| Crystal | Space group | System | Functional | Calculated E_g [eV] | observed |
|---|---|---|---|---|---|
| ordered GaP₀.₇₅As₀.₂₅ | No. 38 | - | HSE06 | 2.06 | GaP0.75As0.25 (alloy, F-43m): band gap 2.12 eV (300 K, indirect, single-crystal epitaxial film, optical measurement) |
| Ba2IrO4 | I4/mmm | -1% biaxial strain in the (110) plane | LAK | 0.00 | Ba2IrO4 (I4/mmm): band gap 0.11 eV (film, 295 K, optical absorption edge) |
| wurtzite-kesterite AZTS | - | - | r2SCAN+D3(BJ)-ATM | 1.09 | - |
| Al₂PtRu | No. 47 | - | HSE06 | 0.00 | - |